Computed values

CO2 (C2/c, no. 15)
functional: optB88-vdW
direction-averaged hole mass mh (harmonic mean): 1.961 m_e

Sr2Hg4TlIn (R-3m, no. 166), -3.6% strain along the [0001] axis, no transverse cell relaxation
functional: DFT (LDA)
density of states within about 0.2 eV of the Fermi energy: 0.444 states/eV per atom

InCuSc2O4 (P-6m2, no. 187)
functional: PET-OMAD-S (machine-learned potential)
lowest zone-center optical phonon frequency (negative if imaginary): 57.46 cm⁻¹

MnAs (P6_3/mmc, no. 194), starting from the P63/mmc structure
functional: DFT-r2SCAN
density of states within about 0.2 eV of the Fermi energy: 0.388 states/eV per atom
average Fermi velocity: 5.614 10⁵ m/s
spin polarization P close to the Fermi level: 5.10 %
max. atomic spin moment ms: 3.790 Bohr magnetons
experiment: ordered moment 3.3 μB (for Mn, 4 K, neutron diffraction)

AuLi5Cl6 (R3)
functional: PET-OMat-S (machine-learned potential)
lowest zone-center optical phonon frequency (negative if imaginary): -36.03 cm⁻¹

Hf4CN3 (Cmmm, no. 65), ε_biax = +3% in the (100) plane, all other strains zero
functional: DFT-r2SCAN
density of states within about 0.2 eV of the Fermi energy: 0.258 states/eV per atom
strain-induced change in total energy: 41.01 meV atom⁻¹
mean in-plane normal stress in the tension-positive convention: 17.57 GPa

Pb2ZrSnO6 (R3m)
functional: SevenNet-l3i5 (machine-learned potential)
lowest zone-center optical phonon frequency (negative if imaginary): -94.06 cm⁻¹

ferroelectric LiTaO3 (R3c)
functional: DFT (LDA)
formation energy: -3.22 eV per atom
experiment: formation enthalpy -1416 kJ/mol (rhombohedral, powder, 298 K, oxide melt solution calorimetry with thermochemical cycle)

Au3PdSn4 (P2/m, no. 10), +2% strain along the [100] axis, no transverse cell relaxation
functional: DFT-PBE
density of states within about 0.2 eV of the Fermi energy: 0.342 states/eV per atom
strain-induced change in total energy: 3.517 meV atom⁻¹
uniaxial stress (tension positive): 2.460 GPa

MgZn2O3 (Imm2), at 5 GPa
functional: vdW-DF-cx
me*: 0.24 m_e

ordered Zr0.5Hf0.5Si (P2_1/m, no. 11)
functional: PET-OMat-S (machine-learned potential)
formation energy: -0.88 eV per atom

ZnPbCl6 (R-3, no. 148)
functional: PBEsol+D3
calculated band gap: 0.67 eV

BaAl2ZrO6 (R32, no. 155)
functional: PBE+U
volume per atom: 11.1 Å3/atom

T2-V5B2Si, uniaxially strained by +1% along [110]
functional: PET-OMAD-S (machine-learned potential)
strain-induced change in total energy: 1.266 meV atom⁻¹
uniaxial stress (tension positive): 3.694 GPa

PtNi3GeSi (P3m1)
functional: SevenNet-l3i5 (machine-learned potential)
volume per atom: 13.1 Å3/atom

BaSc2ZrS4 (C2/m, no. 12), under biaxial strain of +1.5% in the (001) plane
functional: MACE-MPA-0 (machine-learned potential)
volume per atom: 22.6 Å3/atom